Simulation summary

Q: What does DFT-LDA give for substitutional Cr on the Mo site in HfZrMo4 intermetallic [No. 216] (Cr doping level: 6.25%)?
A: The density of states within about 0.4 eV of the Fermi level is 0.612 states/eV per atom.

Q: What does GGA-PBEsol give for Si3P4 [No. 220]?
A: The density of states within about 0.4 eV of the Fermi level is 0.280 states/eV per atom.

Task: estimate the GGA-PBE result for barium zirconium niobium oxide (Ba2ZrNbO6) [No. 123].
Answer: density of states within about 0.4 eV of the Fermi level 0.203 states/eV per atom

Task: estimate the r²SCAN+rVV10 result for tantalum tungsten selenide (TaWSe4) [No. 12] (remark: doubtful).
Answer: density of states within about 0.4 eV of the Fermi level 0.419 states/eV per atom

Q: What does GGA-PBEsol give for the neutral Ni vacancy (next to 12 Al) in Ti2TaNi2Al11 intermetallic [No. 99] (32-atom simulation cell)?
A: The density of states within about 0.4 eV of the Fermi level is 0.433 states/eV per atom.

Task: estimate the r²SCAN result for substitutional Ga on the Si site (site 1 of 4) in titanium iridium silicide (Ti3IrSi4) [No. 6] (Ga doping level: 6.25%).
Answer: density of states within about 0.4 eV of the Fermi level 0.513 states/eV per atom

Task: estimate the r²SCAN+rVV10 result for TaWS2Se2 [P3m1] (remark: doubtful).
Answer: density of states within about 0.4 eV of the Fermi level 0.325 states/eV per atom

Q: What does DFT-LDA give for a neutral Sb vacancy (site 1 of 4) in In5AlN2Sb4 [Pm] (24-atom cell)?
A: The density of states within about 0.4 eV of the Fermi level is 0.267 states/eV per atom.

Q: What does GGA-PBE give for a neutral N vacancy (site 1 of 4) in NbMoN2 [P3m1] (32-atom cell)?
A: The density of states within about 0.4 eV of the Fermi level is 0.365 states/eV per atom.

Task: estimate the GGA-PBEsol result for V substituting for Nb in Ti2NbN3 [I4/mmm] (1 in 5).
Answer: density of states within about 0.4 eV of the Fermi level 0.440 states/eV per atom

Task: estimate the r²SCAN+SOC result for substitutional Hf on the Nb site in TiNbRu4Al2 intermetallic [No. 166] (1 out of 4) (remark: doubtful).
Answer: density of states within about 0.4 eV of the Fermi level 0.534 states/eV per atom

Q: What does AM05 give for Mn6IrPt [P-6m2] (under +1% of biaxial strain in the (0001) plane)?
A: The density of states within about 0.4 eV of the Fermi level is 0.938 states/eV per atom.

Q: What does GGA-PBEsol give for substitutional Sb on the Te site (site 2 of 3) in Pt4S2Se3Te3 [No. 156] (1 out of 9)?
A: The density of states within about 0.4 eV of the Fermi level is 0.308 states/eV per atom.

Q: What does r²SCAN+rVV10 give for Pt3TeSe5 [No. 8]?
A: The density of states within about 0.4 eV of the Fermi level is 0.255 states/eV per atom.

Q: What does r²SCAN give for substitutional Pb on the Mo site in WMoPt2 intermetallic [No. 25] (1 out of 8)?
A: The density of states within about 0.4 eV of the Fermi level is 0.585 states/eV per atom.

Task: estimate the r²SCAN result for the (010) surface of orthorhombic chromium arsenide (5.4 Å thin film).
Answer: density of states within about 0.4 eV of the Fermi level 0.392 states/eV per atom, spin polarisation near the Fermi level 73.63 % and largest spin moment on one atom 3.480 μB

Q: What does GGA-PBEsol give for AlCu intermetallic [No. 2]?
A: The density of states within about 0.4 eV of the Fermi level is 0.210 states/eV per atom.

Task: estimate the GGA-PBE result for zirconium molybdenum sulfide (ZrMoS4) [No. 187].
Answer: density of states within about 0.4 eV of the Fermi level 0.180 states/eV per atom

Q: What does r²SCAN give for Al [Fm-3m]?
A: The density of states within about 0.4 eV of the Fermi level is 0.382 states/eV per atom, the Drude plasma energy (mean over directions) is 12.34 eV and the resistivity times mean free path, ρλ (mean over directions) is 5.380 10⁻¹⁶ Ω m².
Experimentally, Al (Fm-3m) has a plasma energy of 12.5 eV (Drude fit to optical data) and a product of resistivity and mean free path of 7.6 10⁻¹⁶ Ω m² (single crystal, by Fuchs' model, residual resistivity against thickness).

Task: estimate the GGA-PBE result for substitutional Bi on the Te site (next to 2 Pt and 1 Zr) in a sheet of ZrPtSe2Te2 (Bi doping level: 12.5%).
Answer: density of states within about 0.4 eV of the Fermi level 0.242 states/eV per atom

Task: estimate the DFT-LDA result for W2GeSi3 [No. 6].
Answer: density of states within about 0.4 eV of the Fermi level 0.157 states/eV per atom

Task: estimate the GGA-PBEsol result for substitutional N on the B site (site 3 of 3) in omega-tungsten diboride (N doping level: 12.5%).
Answer: density of states within about 0.4 eV of the Fermi level 0.311 states/eV per atom

Q: What does GGA-PBE give for substitutional N on the O site (next to 1 Ta and 2 W) in tantalum tungsten oxide (TaWO4) [No. 65] (N doping level: 25%) (remark: doubtful: the cell's symmetry or starting geometry may have kept it from a lower structure)?
A: The density of states within about 0.4 eV of the Fermi level is 0.499 states/eV per atom.

Q: What does GGA-PBEsol give for titanium vanadium aluminum carbide (Ti3VAl2C2) [No. 156]?
A: The density of states within about 0.4 eV of the Fermi level is 0.447 states/eV per atom.

Q: What does GGA-PBE give for AgAl [R-3m]?
A: The density of states within about 0.4 eV of the Fermi level is 0.338 states/eV per atom.

Task: estimate the r²SCAN result for O substituting for N in HfZrN2 [P-6m2] (under -1.2% of biaxial strain in the (0001) plane, 25% O).
Answer: density of states within about 0.4 eV of the Fermi level 0.298 states/eV per atom

Task: estimate the optB88-vdW result for MnP-type platinum monogermanide [No. 62].
Answer: density of states within about 0.4 eV of the Fermi level 0.292 states/eV per atom

Q: What does r²SCAN give for Bi substituting for Sn in rock-salt SnP [Fm-3m] (1 in 16)?
A: The density of states within about 0.4 eV of the Fermi level is 0.310 states/eV per atom.

Task: estimate the GGA-PBEsol result for a neutral Sb-on-Fe antisite defect in iron nickel antimonide (FeNi6Sb) [No. 123] (32-atom simulation cell).
Answer: density of states within about 0.4 eV of the Fermi level 0.804 states/eV per atom, spin polarisation near the Fermi level -32.71 %, net spin moment of the cell 15.02 μB and largest spin moment on one atom 2.971 μB

Task: estimate the AM05 result for substitutional Se on the P site in In3P2As [No. 164] (1 out of 8).
Answer: density of states within about 0.4 eV of the Fermi level 0.406 states/eV per atom

Q: What does PBE+D3(BJ) give for As substituting for Se (site 3 of 3) in HfTiSSe3 [P3m1] (1 in 12)?
A: The density of states within about 0.4 eV of the Fermi level is 0.240 states/eV per atom.

Q: What does AM05 give for a neutral Mo-on-Nb antisite in Ti2NbMoN4 [P-3m1] (32-atom cell)?
A: The density of states within about 0.4 eV of the Fermi level is 0.570 states/eV per atom.